Calculated properties

rhombohedral H2TaNbO6 in R32 by PBE (remark: doubtful: it includes the strain energy of another functional's geometry) -> E_f -1.94 eV per atom
orthorhombic Nb2ZrMoO8 in Pmm2 by PBE (remark: doubtful) -> DOS within ~0.4 eV of E_F 0.585 states/eV per atom, spin polarisation of the electronic states near the Fermi level -10.46 %
CdHgTe2 in P3m1, at 2 GPa by Stillinger-Weber (force field) (remark: without LO-TO splitting) -> maximum zone-center phonon frequency (no LO-TO splitting) 206 cm^-1
BiSbSe3, isolated sheet by PBEsol (remark: without LO-TO splitting) -> maximum zone-center phonon frequency (no LO-TO splitting) 201 cm^-1
SnHfN2 in Ima2, on the lattice of SnGeN2 by PBE -> calculated E_g 0.62 eV
MoSTe, isolated sheet, uniaxial Δa/a_0 = +2%, with a the shortest lattice vector by PBE (remark: doubtful) -> VBM depth below vacuum 5.78 eV
monoclinic SnGe2SiO8 in P2/m by r²SCAN (remark: doubtful: it includes the strain energy of another functional's geometry) -> E_f -2.06 eV per atom
sinoite (Si2N2O), +3% biaxial strain parallel to (010) by GW (G₀W₀@PBE) -> calculated direct band gap 6.364 eV
orthorhombic Ti3VSi2Ge2 in Pmmm, at 8 gigapascals by PBE -> a 3.531 Å, b-axis length 4.314 Å, cell length c 7.456 Å, D_calc 5.790 g cm⁻³, average nearest-neighbour interatomic distance 2.556 Å, shortest Ti–X distance (X in the first shell) 2.552 Å
2H-SiC in P63mc, +0.75% biaxial strain in the (0001) plane by PET-OMat-S (machine-learned potential) -> minimum optical phonon frequency ω_min at the Γ point (imaginary modes negative) 256.6 cm^-1
monoclinic NbTi5C2N2 in C2, -2% biaxial strain parallel to (001) by r²SCAN -> a 8.924 Å, b-axis length 5.185 Å, cell length c 5.786 Å, D_calc 5.574 g cm⁻³, average nearest-neighbour interatomic distance 2.082 Å, shortest N–X distance (X in the first shell) 2.072 Å
SnGeSi2O8 in Cmm2, -3% biaxial strain in the (001) plane by optB86b-vdW -> conduction-band effective mass 0.34 m_0
tetragonal Pb2Al in I4/mmm by LDA (remark: doubtful) -> average band velocity magnitude at E_F 9.977 10⁵ m/s
Ta3GeSn2 in P3m1 by PBEsol -> DOS within ~0.2 eV of E_F 0.756 states/eV per atom
triclinic Zr2Br3Cl5 in P1, ε_biax = +2% in the (001) plane, all other strains zero by r²SCAN -> calculated direct band gap 3.528 eV
monoclinic Hf2SnO6 in C2 by rSCAN -> volume per atom 23.0 Å^3/atom
tetragonal RbN2 in I4/mmm, +0.75% biaxial strain parallel to (100) by PET-OMat-S (machine-learned potential) -> volume per atom 23.1 Å^3/atom
orthorhombic Sn2SiGeS8 in Imm2 by PBEsol -> D_calc 3.932 g cm⁻³, average nearest-neighbour interatomic distance 2.336 Å, a 8.354 Å, b-axis length 8.392 Å, cell length c 7.164 Å, S-site bond distance averaged over the first neighbor shell 2.443 Å
Sr2MnO4 in I4/mmm, +3.38% shear strain between [100] and [001] by PBE -> highest spin moment of any atom 2.583 μ_B; vs experiment: unstrained Sr2MnO4 (K2NiF4 type, I4/mmm): ordered moment = 2.42 μB (for Mn, along c, neutron diffraction)
monoclinic Ti3SiO8 in C2/m, +0.8% biaxial strain parallel to (001) by rigid-ion Morse (force field) -> energy difference ΔE with respect to the unstrained lattice 1.755 meV per atom, mean in-plane stress σ_∥ (positive = tensile) 3.486 GPa
monoclinic NiPt3GeSi3 in Pm, -1.2% biaxial strain parallel to (010) by PBE -> a 5.481 Å, b-axis length 3.644 Å, cell length c 5.933 Å, D_calc 11.22 g cm⁻³, average nearest-neighbour interatomic distance 2.414 Å, shortest Ni–X distance (X in the first shell) 2.367 Å
orthorhombic MgCdZn2O4 in Amm2, uniaxially strained by -1% along [100] by PBE -> maximum first-shell bond length around zinc 2.071 Å, avg. transverse strain ε_T 0.413 %
rhombohedral Al2O3 in R3m, -2% biaxial strain parallel to (0001) by PBE -> volume per atom 9.1 Å^3/atom; vs experiment: unstrained Al2O3 (R-3c): volume = 8.47 Å³/atom (diffraction)
NiO, isolated sheet, +1.6% in-plane uniaxial strain perpendicular to the shortest lattice vector by revPBE -> WF 4.77 eV
monoclinic La2YLuO6 in Pm, +1.6% biaxial strain parallel to (100) by PET-OMat-S (machine-learned potential) -> energy difference ΔE with respect to the unstrained lattice 4.887 meV per atom, mean in-plane stress σ_∥ (positive = tensile) 3.234 GPa
Pt2GeSi in Pmc21, -0.75% biaxial strain in the (001) plane by PBE -> volume per atom 16.1 Å^3/atom
tetragonal AgIn2 in I4/mmm, initial structure: Fmmm by PBE -> DOS within ~0.2 eV of E_F 0.435 states/eV per atom, average band velocity magnitude at E_F 11.46 10⁵ m/s, structural energy difference relative to the I4/mmm form -0.02 meV per atom
B2 RbCl, uniaxially strained by +1.2% along [110] by PBEsol -> static k value 7.8; vs experiment: unstrained RbCl (Fm-3m): static permittivity = 4.934 (300 K)
tetragonal SrIn2Ag in P4/mmm by PBEsol -> a 3.530 Å, cell length c 7.917 Å, D_calc 7.157 g cm⁻³, average nearest-neighbour interatomic distance 3.081 Å, shortest Sr–X distance (X in the first shell) 3.438 Å, maximum first-shell bond length around strontium 3.958 Å
orthorhombic MnIr2NiAl4 in Cmmm by SevenNet-l3i5 (machine-learned potential) -> compression modulus 167 GPa
monoclinic PtIrGeSi in Pm by AM05 -> DOS within ~0.2 eV of E_F 0.155 states/eV per atom
Ta2SiGe in Pmmm by r²SCAN -> E_f -0.12 eV per atom